DFT results

Ca2Zn2SeS3 (#5) | DSH | calculated band-gap energy: 3.9 eV
BaMgC4 (#65), keeping the CaMgC4 lattice | HSE06 hybrid DFT | calculated band-gap energy: 1.5 eV
ordered AlP0.5Sb0.5 (#160) | B1WC | calculated band-gap energy: 1.1 eV
K2NiF4-type Ca2SiO4 (I4/mmm), +2.4% uniaxial strain along [110], other dimensions held | HSE06 hybrid DFT | calculated band-gap energy: 6.2 eV
HfNbMo2C4 (#25) | DFT-LDA | calculated band-gap energy: 0.0 eV
LaH2I (#166) | HSE06+D3(BJ) | calculated band-gap energy: 3.0 eV
Ca6Se3TeS2 (#12) | HLE16 | calculated band-gap energy: 2.9 eV
In3Ga3SSe5 (#8), +1% (001) biaxial strain | DFT-LDA | calculated band-gap energy: 0.5 eV
ordered HgS0.75Te0.25 (#160), keeping the Cd4S3Te lattice | HSE06 hybrid DFT | calculated band-gap energy: 0.0 eV
anticotunnite lithia, [100] axis strained uniaxially by +1.6% | r2SCAN meta-GGA | calculated band-gap energy: 6.7 eV [observed: unstrained Li2O (Fm-3m): optical gap 6.6 eV (optical absorption)]
ordered In0.4Al0.6As (#119) | r²SCANh | calculated band-gap energy: 1.9 eV
BaSrYAsO6 (#216) | HSE06 hybrid DFT | calculated band-gap energy: 5.7 eV
ordered HgS0.25Se0.75 (#160) | DFT-LDA | calculated band-gap energy: 0.0 eV
Ca2AuP (#225), keeping the Ba2AuP lattice | HSE06 hybrid DFT | calculated band-gap energy: 0.4 eV
FrBe2BO3F2 (R32), +1% biaxial strain in the (0001) plane | DD-r²SCANH | calculated band-gap energy: 10.0 eV
ScHfRhZn (P4mm) | HSE06 hybrid DFT | calculated band-gap energy: 0.0 eV
K2AuH (#166) | DFT (PBEsol) | calculated band-gap energy: 2.0 eV
In2Al2SbAs3 (#115), [001] axis strained uniaxially by +0.75% | SCAN0 | calculated band-gap energy: 1.9 eV
ZnSnPAs (#24) | rev-vdW-DF2 | calculated band-gap energy: 0.2 eV
BaCu2GeSe4 (#23) | DFT-LDA | calculated band-gap energy: 0.0 eV [observed: BaCu2GeSe4 (trigonal, P31): band gap 1.88 eV (single crystal)]
V2CuC (#160), keeping the V2RhC lattice | HSE06 hybrid DFT | calculated band-gap energy: 0.0 eV
MgCuGa (#107) | HSE06 hybrid DFT | calculated band-gap energy: 0.0 eV
BaCuSn3 (#107), -1% (100) biaxial strain | HSE06 hybrid DFT | calculated band-gap energy: 0.0 eV
ZrTa2C (#65), +2% (001) biaxial strain | HSE06 hybrid DFT | calculated band-gap energy: 0.0 eV
Ga5PBi3Sb (#160) | HSE12s | calculated band-gap energy: 0.0 eV
SrAuO2 (#12) | WC | calculated band-gap energy: 1.4 eV
YScIn2N4 (#123), +2.4% (001) biaxial strain | revM11 (remark: doubtful) | calculated band-gap energy: 5.3 eV
Nb2MoCo (#123), [001] axis strained uniaxially by +3.6% | PBEsol+DMFT | calculated band-gap energy: 0.0 eV
Cs2SICl3Br2 (#42) | HISS+SOC | calculated band-gap energy: 2.4 eV
ordered Cd0.75Hg0.25Se (#160) | HSE06 hybrid DFT | calculated band-gap energy: 0.9 eV
Ga4AsBi3 (P-43m) | HISS | calculated band-gap energy: 0.0 eV
Cd2ZnO3 (#9), at p = 2.5 GPa | r²SCAN50 | calculated band-gap energy: 4.4 eV